DFT results

Task: estimate the GW (G0W0 from PBEsol) result for Vac_O⁰ (site 5 of 6) in orthorhombic ordered Hf₀.₇₅Zr₀.₂₅O₂ (Amm2) (supercell of 24 atoms).
Answer: calculated widest gap near the Fermi level 2.885 eV and calculated gap between filled and empty levels 2.510 eV

As measured, undoped SnO2 (P42/mnm) has a band gap of 3.6 eV (bulk).
Q: What does r²SCAN give for Si substituting for O in pyrite-type SnO2 (Pa-3) (3.12% Si)?
A: The calculated widest gap near the Fermi level is 1.240 eV and the calculated gap between filled and empty levels is 0.361 eV.

As measured, PbO (P4/nmm) has a band gap of 1.9 eV (tetragonal alpha-PbO, optical measurement).
Q: What does HSE06+D3(BJ) give for alpha-PbO?
A: The calculated widest gap near the Fermi level is 1.945 eV and the calculated gap between filled and empty levels is 1.945 eV.

Q: What does HSE06 give for a freestanding sheet of CaTlI₃?
A: The calculated widest gap near the Fermi level is 4.148 eV and the calculated gap between filled and empty levels is 4.148 eV.

Task: estimate the HSE06 result for Ge substituting for C in Tl3CO3F (P63/m) (1 in 4).
Answer: calculated widest gap near the Fermi level 3.439 eV and calculated gap between filled and empty levels 3.439 eV

Task: estimate the DD-r2SCANH result for Ni_Mn⁰ in monoclinic Ac₂MnNiO₆ (C2/m) (supercell of 40 atoms).
Answer: calculated widest gap near the Fermi level 1.163 eV, calculated gap between filled and empty levels 1.163 eV, net spin moment of the cell 17 μB and largest spin moment on one atom 2.866 μB

Q: What does TASK give for Vac_B⁰ (site 1 of 2) in monoclinic InAlB₂N₄ (Pm) (supercell of 32 atoms)?
A: The calculated widest gap near the Fermi level is 2.373 eV and the calculated gap between filled and empty levels is 0.000 eV.

Q: What does r2SCANh give for K_Ba (site 2 of 2) in trigonal Ba₃ZrFe₂O₉ (P3̄m1) (1/9 substitution) (remark: doubtful: the cells may differ in a second way, such as a distortion that only some of them made, so their differences needn't come from the stated change)?
A: The calculated widest gap near the Fermi level is 1.200 eV, the calculated gap between filled and empty levels is 1.200 eV and the largest spin moment on one atom is 3.951 μB.

Task: estimate the r2SCAN+rVV10 result for Vac_Cl⁰ (3-fold site) in α-Y₂NCl₃ (supercell of 24 atoms).
Answer: calculated widest gap near the Fermi level 2.618 eV and calculated gap between filled and empty levels 0.655 eV

Task: estimate the HSE06 result for Vac_Al⁰ in tetragonal Al₂BAs₃ (I4̄m2) (supercell of 30 atoms) (remark: doubtful: a missing or small moment may come from starting with too little spin, or none).
Answer: calculated widest gap near the Fermi level 0.719 eV, net spin moment of the cell 0.250 μB and largest spin moment on one atom 0.057 μB

Task: estimate the HSE06 result for S substituting for Cl in K4HClBr2 (P2/m) (1 in 4).
Answer: calculated widest gap near the Fermi level 3.619 eV, calculated gap between filled and empty levels 1.133 eV and net spin moment of the cell 1 μB

Task: estimate the HSE06 result for Al_Zn (site 1 of 2) in tetragonal ordered Mg₀.₂Zn₀.₈Te (I4̄m2) (1/12 substitution).
Answer: calculated widest gap near the Fermi level 2.067 eV and calculated gap between filled and empty levels 0.000 eV